{"compound": "bromellite (BeO)", "system": "neutral beryllium vacancy (VBe), +2.4% biaxial strain in the (0001) plane, 36-atom supercell", "method": "PBE", "mean outward shift of the defect site's first shell of neighbours [Å]": 0.203, "largest shift of a host atom [Å]": 0.220}
{"compound": "TiMoN2", "space_group": "P3m1, trigonal", "method": "WC", "remark": "doubtful: the average over energy may be far from the value at the Fermi level itself, and can even change the other way", "density of states within about 0.4 eV of the Fermi level [states/eV per atom]": 0.495}
{"compound": "InGa3Al2N6", "space_group": "P3m1, trigonal", "system": "nitrogen-site sulfur (SN) (next to 4 Al), 1 of 18 replaced", "method": "PBE", "lattice constant a [Å]": 3.286, "lattice constant c [Å]": 16.12, "mean distance from the doped site to its 4 nearest neighbours [Å]": 2.320, "change in volume per atom [%]": 4.170}
{"compound": "NbSSe", "system": "nanosheet", "method": "WC", "remark": "doubtful", "work function [eV]": 5.87}
{"compound": "Ti5VC6", "space_group": "C2/m, monoclinic", "method": "PBEsol", "shortest distance between two atoms [Å]": 2.102}
{"compound": "FeI2", "space_group": "P-3m1, trigonal", "method": "r²SCAN+rVV10", "remark": "not the ground state", "calculated band gap [eV]": 0.00}
{"compound": "WGeSi", "space_group": "I4mm", "system": "Zn substituting for Ge, 1 in 9", "method": "AM05", "density of states within about 0.4 eV of the Fermi level [states/eV per atom]": 0.252}
{"compound": "HfZr2AlC4", "space_group": "Pmmm, orthorhombic", "method": "LAK", "density of states within about 0.4 eV of the Fermi level [states/eV per atom]": 0.360}
{"compound": "RbAsF6", "space_group": "R-3", "system": "(11-20) surface, 11.7 Å film", "method": "LAK", "electron affinity [eV]": 4.10}
{"compound": "PtNiGeSi", "space_group": "Pmn21, orthorhombic", "system": "(100)-oriented surface, film thickness 3.5 Å", "method": "PBEsol", "mean distance to the nearest neighbour [Å]": 2.358, "distance between the film's outermost nuclei [Å]": 2.902, "shortest distance between two atoms [Å]": 2.318}
{"compound": "InScGaAlO6", "space_group": "Cm, monoclinic", "method": "WC", "electron effective mass [m_e]": 0.32}
{"compound": "ScTlSe2", "space_group": "R-3m, rhombohedral", "system": "(11-20)-oriented surface, film thickness 3.9 Å", "method": "PBE", "ionization potential [eV]": 5.39}
{"compound": "costibite CoSbS", "space_group": "Pmn21, orthorhombic", "system": "(100)-oriented surface, film thickness 9.1 Å", "method": "PBE", "mean distance to the nearest neighbour [Å]": 2.266, "distance between the film's outermost nuclei [Å]": 7.354, "shortest distance between two atoms [Å]": 2.100}
{"compound": "CrPtTe2", "space_group": "P-3m1, trigonal", "method": "PET-OMat-S (machine-learned potential)", "remark": "without LO-TO splitting", "highest zone-center phonon [cm-1]": 183}
{"compound": "TaNb2P3", "space_group": "P-6m2, hexagonal", "system": "neutral phosphorus vacancy (VP) (next to 6 Nb), 24-atom host supercell, chemical potentials taken from the elemental phases", "method": "LAK", "remark": "doubtful: it includes the strain energy of another functional's geometry", "formation energy [eV]": 3.92}
{"compound": "FeNi2", "space_group": "I4/mmm, tetragonal", "system": "(110)-oriented surface, film thickness 7.1 Å", "method": "PBE", "magnetic moment [μB/atom]": 1.38}
{"compound": "2H-NbSe2", "system": "nanosheet, 2-layer stack", "method": "r²SCAN+D3(BJ)", "work function [eV]": 5.75, "measured": "NbSe2 (P63/mmc): work function 5.9 eV"}
{"compound": "BN", "space_group": "P-6m2, hexagonal", "system": "nanosheet, 1L nanosheet", "method": "r²SCAN+rVV10", "electron affinity [eV]": 0.86, "measured": "BN (cubic, F-43m): electron affinity -0.3 eV"}
{"compound": "2H-SnS2", "method": "PBE+D3(BJ)", "volume [Å³/atom]": 22.6}
{"compound": "Na2Mn3O7", "space_group": "P-1, triclinic", "system": "oxygen-site hydrogen (HO) (site 5 of 7), 1 of 14 replaced", "method": "PBEsol", "net spin moment of the cell [μB]": 19, "largest spin moment on one atom [μB]": 2.768}
{"compound": "Ru2PtNi", "space_group": "P4mm, tetragonal", "system": "(110)-oriented surface, film thickness 5.7 Å", "method": "PBEsol", "remark": "doubtful: it includes the strain energy of another functional's geometry", "surface energy [J/m2]": 2.91}
{"compound": "ordered Cs0.5Rb0.5Cl", "space_group": "P-3m1, trigonal", "method": "PET-OMAD-S (machine-learned potential)", "volume [Å³/atom]": 37.7}
{"compound": "NaCl-type YAs", "method": "PBEsol", "volume [Å³/atom]": 23.7, "measured": "volume 24.21 Å³/atom (diffraction)"}
{"compound": "TaPbSe2", "space_group": "P-6m2, hexagonal", "system": "(11-20)-oriented surface, film thickness 5.1 Å", "method": "AM05", "work function [eV]": 4.31}